Simulation summary

RaGaO₆I (space group P312, #149)
functional: r2SCAN meta-GGA
density ρ: 6.184 g/cm³
average nearest-neighbor distance ⟨d_NN⟩: 1.999 Å
lattice parameter a: 5.179 Å
lattice parameter c: 5.996 Å
average distance from the Ga site to its 6 nearest neighbors: 1.991 Å

Sc₂Zn₂Sn (space group Cmmm, #65)
functional: vdW-DF3-opt1
N(E) within ~0.2 eV of E_F: 0.865 states/eV per atom

Ni₂AuGa (space group P4/mmm, #123)
functional: HSE06 hybrid DFT
remark: without LO-TO splitting
highest phonon wavenumber at q = 0 (without LO–TO splitting): 238 cm^-1

Cu₂Al (space group Cmcm, #63)
functional: EAM (force field)
atomic volume: 13.6 Å^3/atom

B2 SrTe
functional: HSE06 hybrid DFT
computed bandgap: 1.08 eV
experiment: SrTe (Fm-3m): smallest direct gap 3.6 eV (optical spectroscopy)

Sn3InN (space group Pm-3m)
functional: r2SCAN meta-GGA
remark: without LO-TO splitting
highest phonon wavenumber at q = 0 (without LO–TO splitting): 94 cm^-1

rhombohedral BaTiO₃, at 16 GPa
functional: PET-OMAD-S (machine-learned potential)
atomic volume: 11.6 Å^3/atom
experiment: BaTiO3 (R3m) at ambient pressure: volume 12.83 Å³/atom (diffraction)

Sc₂HfN₂ (space group R3̄m, #166)
functional: BEEF-vdW
remark: without LO-TO splitting
highest phonon wavenumber at q = 0 (without LO–TO splitting): 497 cm^-1

BaFe₂C₂ (space group I4/mmm, #139), +1.5% biaxial strain in the (001) plane
functional: r2SCAN meta-GGA
N(E) within ~0.2 eV of E_F: 0.557 states/eV per atom
total energy per atom referenced to zero strain: 6.521 meV per atom
⟨σ_∥⟩ (tension positive): 5.041 GPa

HfPt₂Ag (space group I4/mmm, #139)
functional: HSEsol
softest optical mode frequency at q = 0 (negative if unstable): 121.9 cm^-1

MoTa₂W₃ (space group P2/m, #10)
functional: AM05
remark: doubtful: it includes the strain energy of another functional's geometry
formation enthalpy: -0.07 eV per atom

Ge5SSe3Te (space group R3m), +1% biaxial strain in the (0001) plane, other dimensions held
functional: HSEsol
computed bandgap: 0.58 eV

KClF₆ (space group R3̄, #148), +2.25% uniaxial strain along [11-20], other dimensions held
functional: r2SCAN+D3(BJ)
static dielectric constant ε_0: 11.1

CaLaIr (space group I4mm, #107)
functional: DFT (PBEsol)
softest optical mode frequency at q = 0 (negative if unstable): 75.81 cm^-1
basal-plane resistivity due to electron-phonon scattering at 300 K: 26.64 micro-ohm cm
e-ph resistivity at 300 K (I ∥ c): 83.63 micro-ohm cm
EPC constant λ: 0.266
electron mean free path at 300 K: 10.60 nm

NaAg₃ZrSe₄ (space group P4̄3m, #215), +1% biaxial strain in the (111) plane
functional: DFT (PBEsol)
computed E_g^dir: 1.489 eV

Y₂ScInN₄ (space group P4/mmm, #123)
functional: PET-MAD-S 1.6 (machine-learned potential)
elastic tensor component C44: 126.0 GPa
ν_VRH: 0.208
isotropic aggregate V_P: 7.380 km s⁻¹
S-wave velocity of the polycrystalline material: 4.481 km s⁻¹
Debye temperature (elastic): 620.0 K

HgO (space group P3₂21, #154), +4.5% biaxial strain in the (11-20) plane, other dimensions held
functional: r2SCAN+D3(BJ)
softest optical mode frequency at q = 0 (negative if unstable): 30.38 cm^-1

YCuAl5 (space group P4/mmm)
functional: MACE-MPA-0 (machine-learned potential)
atomic volume: 18.0 Å^3/atom

TaVGe (space group P4/nmm)
functional: optB88-vdW
N(E) within ~0.4 eV of E_F: 0.618 states/eV per atom

CsLiZnO₂ (space group I4̄m2, #119)
functional: DFT (PBEsol)
formation enthalpy: -1.56 eV per atom

Pt₄SiGe (space group Imma, #74)
functional: DFT (PBEsol)
atomic volume: 15.2 Å^3/atom

IrPt₄ (space group I4/m, #87)
functional: mBEEF
computed bandgap: 0.00 eV

La₂Rh₄NiPdB₂ (space group I4/mmm, #139), +3% uniaxial strain along [001], other dimensions held
functional: r2SCAN meta-GGA
remark: without LO-TO splitting
highest phonon wavenumber at q = 0 (without LO–TO splitting): 578 cm^-1

CaPtIn₅ (space group P4/mmm, #123)
functional: PET-OMat-S (machine-learned potential)
K_0: 55 GPa